First-principles data

## RhNiF₆ (R3̄)
r2SCAN+U results
D_calc: 4.81 g/cm3
energy relative to competing phases: -46 meV atom⁻¹

## Tl2MnI6 (P4/mnc)
r2SCAN+U results
total magnetic moment per atom: 0.3 Bohr magnetons per atom

## aluminum tantalate (C2/m)
DFT (r2SCAN) results
D_calc: 6.41 g/cm3
energy relative to competing phases: 7 meV atom⁻¹
cohesive energy per atom: 7.02 eV/atom
expt.: AlTaO4 (alumotantite, Pbcn): density = 7.47 g/cm³

## ε-SnAg₃
DFT (r2SCAN) results
modulus of rigidity: 26 GPa
E: 72 GPa
expt.: Young's modulus = 99 GPa (296 K)

## RbCoMn2O4 (I-4)
DFT (r2SCAN) results
D_calc: 4.87 g/cm3
energy relative to competing phases: 245 meV atom⁻¹
cohesive energy per atom: 4.47 eV/atom

## Fe₈Ba₃As₈ (P4/mmm)
DFT (r2SCAN) results
E_form: -0.5 eV/atom

## SrZn2OS2 (Pmn21)
hybrid DFT (HSE06) results
total magnetic moment per atom: 0.0 Bohr magnetons per atom

## FeMnLiF₆ (R3)
hybrid DFT (HSE06) results
maximum local magnetic moment: 4.26 μB
net magnetization: 0.00 T
FM stabilisation energy against the most favourable competing order: -77 meV per magnetic atom

## HfCs₂Te₃ (Cmcm)
r2SCAN+rVV10 results
mean atomic volume: 44 Å3/atom

## KAlC₂O₆ (R3̄), species: CO2
r2SCAN+rVV10 results
ΔE for CO₂ release: 0.91 eV per molecule
mass of CO₂ liberated in step 1 per unit mass of starting material: 35.5 %

## HfYO₂N (Pna2₁)
DFT (r2SCAN) results
total magnetic moment per atom: 0.0 Bohr magnetons per atom

## MnK₄Te₂Cl₂ (P4₂/mmc)
r2SCAN+rVV10 results
mean atomic volume: 33 Å3/atom

## SrHfO3 (Pnma)
DFT (r2SCAN) results
total magnetic moment per atom: 0.0 Bohr magnetons per atom

## NiPtAl4 (R-3m)
DFT (r2SCAN) results
E_form: -0.7 eV/atom

## barium pyrophosphate (C2/m)
DFT (PBE) results
mean atomic volume: 17 Å3/atom
expt.: Ba2P2O7 (Pnma): volume = 16.33 Å³/atom (298 K, diffraction)

## TiFeCa₂O₆ (P1̄)
DFT (r2SCAN) results
total magnetic moment per atom: 0.0 Bohr magnetons per atom

## cubic strontium fluoride
DFT (r2SCAN) results
B_0: 74 GPa
expt.: bulk modulus = 69.44 GPa (fluorite, 295 K, isothermal, ultrasonic pulse)

## Li2Ni3SnO8 (C2/m)
r2SCAN+U results
theoretical band-gap energy: 0.4 eV

## TiBeB (Cmcm)
DFT (PBE) results
D_calc: 3.36 g/cm3
energy relative to competing phases: 445 meV atom⁻¹
cohesive energy per atom: 5.28 eV/atom
DOS at the Fermi level: 0.56 per eV per atom

## Ni₂La₂I (R3̄m)
DFT (r2SCAN) results
D_calc: 6.62 g/cm3
energy relative to competing phases: 6 meV atom⁻¹
cohesive energy per atom: 4.46 eV/atom
DOS at the Fermi level: 0.83 per eV per atom

## PaCsS₃ (R3̄m)
hybrid DFT (HSE06) results
theoretical E_g^dir: 2.18 eV
theoretical E_g (with SOC): 2.08 eV

## Lu2BiZrO4 (P4/mmm)
r2SCANh results
E_form: -3.2 eV/atom

## CoCs₂O₃ (Cmcm)
r2SCAN+rVV10 results
mean atomic volume: 22 Å3/atom

## Ni₂NaSbO₆ (C2/m)
r2SCAN+U results
D_calc: 4.67 g/cm3
energy relative to competing phases: 90 meV atom⁻¹